1. SrMnIrP₂ (I-4m2, tetragonal): r²SCAN (remark: without LO-TO splitting) highest-frequency Γ mode without LO–TO splitting 403 cm-1
2. CuAl2-type Ta₂Ni (I4/mcm, tetragonal): PBEsol+DMFT largest long-lived d-shell local moment in the paramagnetic state 0.032 μ_B, max. instantaneous d moment 1.083 μ_B, ratio of the quasiparticle effective mass to the band mass 1.052
3. Sc₄NiCu₃ (P4/mmm, tetragonal): r²SCAN+rVV10 density of electronic states g(E) within roughly 0.2 eV on either side of the Fermi level 0.684 states/eV per atom
4. Zr₃SnO (Pm-3m, cubic): rSCAN (remark: doubtful: it includes the strain energy of another functional's geometry) ΔHf -1.31 eV per atom
5. CsKS (P42/mmc): PET-OMAD-S (machine-learned potential) ΔHf -1.04 eV per atom
6. In₂Al₂P₃Sb (R3m, rhombohedral): evGW@r²SCAN calculated bandgap energy 1.49 eV
7. CdYAsSe (R3m, rhombohedral): LMBJ effective mass of electrons 0.26 mₑ
8. VIrRh (P6₃/mmc, hexagonal): HSE06 lowest optical-branch frequency at the BZ center (negative for an imaginary mode) 121.4 cm-1
9. La₂Rh₄NiPdB₂ (I4/mmm, tetragonal), +1.5% [001] uniaxial strain: PBEsol (remark: without LO-TO splitting) highest-frequency Γ mode without LO–TO splitting 616 cm-1
10. Mg₃Pt₂PdGa₃ (P-62m, hexagonal): r²SCAN+SOC (remark: doubtful) density of electronic states g(E) within roughly 0.2 eV on either side of the Fermi level 0.287 states/eV per atom
11. Te₂SeSO₈ (Cm, monoclinic): PBEsol ΔHf -1.01 eV per atom
12. Al4P2AsSb (R3m), at 8 GPa: LDA V/N 20.6 A^3/atom
13. Ir2ZnAl (P4/mmm): HSE06 compression modulus 239 GPa
14. WPd6Zn (P4/mmm): MS-B86bl V/N 14.6 A^3/atom
15. BaMoPO₆ (P312, trigonal): HSE06 (remark: not the ground state) magnetic moment per atom 0.11 μ_B/atom
16. TaW2B6 (R-3m): r²SCAN+SOC calculated bandgap energy 0.00 eV
17. K₂TeBr₄I₂ (I4/m, tetragonal): r²SCAN+rVV10 V/N 35.5 A^3/atom
18. GaAlP₂ (P-4m2, tetragonal), (110) biaxial strain, ε = -1.6%: GFN1-xTB (tight binding) V/N 21.6 A^3/atom
19. LiSrSb (P4/nmm): PBEsol Voigt–Reuss–Hill shear modulus 25.35 GPa, Young's modulus E in the Hill approximation 61.55 GPa, stiffness matrix element C11 77.49 GPa, stiffness matrix element C12 14.18 GPa, stiffness matrix element C13 24.01 GPa
20. LaCo (R-3m, rhombohedral): SCAN (remark: doubtful: the average over energy may be far from the value at the Fermi level itself, and can even change the other way) density of electronic states g(E) within roughly 0.2 eV on either side of the Fermi level 1.411 states/eV per atom
21. Mg2HgZnTe4 (Pmm2), +0.8% biaxial strain in the (100) plane: r²SCAN+D3(BJ) V/N 32.5 A^3/atom
22. Ti₂Ru₄NiAl₃ (P4mm, tetragonal): r²SCAN ΔHf -0.78 eV per atom
23. Mg3BeSeTe3 (Pmm2): PBEsol compression modulus 44 GPa
24. Cr₂N (P6₃/mmc, hexagonal): HSE06 V/N 8.9 A^3/atom [measured: Cr2N (P-31m): volume 9.97 Å³/atom (diffraction)]
25. SrAgSi (P6₃/mmc, hexagonal): HSE06 density of electronic states g(E) within roughly 0.2 eV on either side of the Fermi level 0.632 states/eV per atom
26. CuGePO (R3m): r²SCAN+SOC V/N 15.7 A^3/atom
27. NaMoGa₂F₆ (Fm-3m, cubic): HISS lowest optical-branch frequency at the BZ center (negative for an imaginary mode) -93.17 cm-1
28. Sc₂Ti₂SiGe (Imma, orthorhombic): HSE06 ΔHf -0.78 eV per atom
29. YNiAl (P-62m, hexagonal): PBEsol density of electronic states g(E) within roughly 0.2 eV on either side of the Fermi level 0.789 states/eV per atom
30. HfAu₃S₄ (P-43m, cubic): PBEsol density of electronic states g(E) within roughly 0.2 eV on either side of the Fermi level 0.864 states/eV per atom, Voigt–Reuss–Hill shear modulus 14.19 GPa, Young's modulus E in the Hill approximation 36.87 GPa, stiffness matrix element C11 67.00 GPa, stiffness matrix element C12 12.40 GPa, stiffness matrix element C44 8.86 GPa
31. KAlGeO4 (I-4): RS-DDH calculated bandgap energy 8.18 eV
32. GaAl₂N₃ (P4/nmm, tetragonal), at 5 GPa: HSE06 calculated smallest valence-to-conduction band gap at the same k-point 4.042 eV [measured: GaAl2N3 (alloy, P63mc): band gap 4.87 eV (film, optical transmittance and reflectance)]